Within r2SCAN+D3(BJ), triclinic C$_{14}$H$_{12}$F$_{12}$I$_2$N$_2$ [P$\bar{1}$, no. 2] (at 6 gigapascals) is found to have a volume of 9.2 Å³ per atom. Measurements on C14H12F12I2N2 (P-1) at ambient pressure find a volume of 12.08 Å³/atom (90 K, diffraction). Within PET-OMAD-S+D3(BJ) (machine-learned potential), hexagonal BTe$_3$O$_3$F$_{15}$ [P6$_3$/m, no. 176] (+1.5% biaxial strain parallel to (0001)) is found to have an energy relative to the unstrained cell of 0.624 meV/atom and a mean in-plane stress, positive in tension of 0.392 GPa.